Computed values

Within PBEsol, TiIrCu (#63) is found to have a density of states within about 0.2 eV of the Fermi level of 0.726 states/eV per atom.
VPdNi2Ge2 (#99) (under 15 GPa) was studied in PBEsol, where its density of states within about 0.2 eV of the Fermi level equals 0.852 states/eV per atom.
Ta3N5 (Cmcm) was studied in HSE06, where its volume equals 12.7 Å³/atom. In experiments on it, the volume is 12.73 Å³/atom (diffraction).
Within HSE06, PdCu2Ga (#123) (remark: doubtful: differences from other cells or methods may come from unequal k-meshes, smearings or other settings; without LO-TO splitting) is found to have a highest zone-center phonon frequency of 222 cm-1.
Within r2SCAN, In6P3AsSb2 (P3m1) (-1.5% uniaxial strain along [1-100], other dimensions held) is found to have an energy relative to the unstrained cell of 1.865 meV/atom and a uniaxial stress, positive in tension of -1.437 GPa.
BaPdTe2 (#119) was studied in SevenNet-l3i5 (machine-learned potential), where its lowest optical phonon at the zone centre (negative if imaginary) equals 37.17 cm⁻¹.
ScRhGa5 (#123) was studied in HSE06, where its elastic constant C33 equals 184.0 GPa, its elastic constant C44 equals 50.18 GPa, its Poisson's ratio (Hill average) equals 0.286, its longitudinal speed of sound in a polycrystal equals 4.975 km/s, its transverse speed of sound in a polycrystal equals 2.721 km/s and its elastic Debye temperature equals 352.1 K.
ScFeO3 (#38) was studied in BLYP (remark: not the ground state), where its density of states within about 0.2 eV of the Fermi level equals 0.337 states/eV per atom, its spin polarisation near the Fermi level equals -40.02 % and its largest spin moment on one atom equals 3.760 μB. Experiment gives ScFeO3 (R3c) an ordered moment of 3.71 μB (for Fe, 5 K, neutron powder diffraction).
SrSnSSe (P4/mmm) (on the lattice of SrPbSSe) was studied in r2SCAN, where its theoretical smallest direct gap equals 0.355 eV.
Within PBEsol+SOC, SnSiGe2 (#160) is found to have a density of states within about 0.2 eV of the Fermi level of 0.052 states/eV per atom.
Ga2AlN3 (I-4m2) (at 2.5 GPa) was studied in r2SCAN, where its volume equals 11.0 Å³/atom.
Within HSE06, LiSi2P3 (Imm2) is found to have a lowest optical phonon at the zone centre (negative if imaginary) of 103.4 cm⁻¹.